First-principles data

Experiment gives Pb2O3 (P21/c) a volume of 15.28 Å³/atom (diffraction). GGA-PBEsol predicts that Pb2O3 (R-3) has an atomic volume of 16.7 A^3/atom.

r²SCAN predicts that MgNiGa (P-62m) has an atomic volume of 14.3 A^3/atom.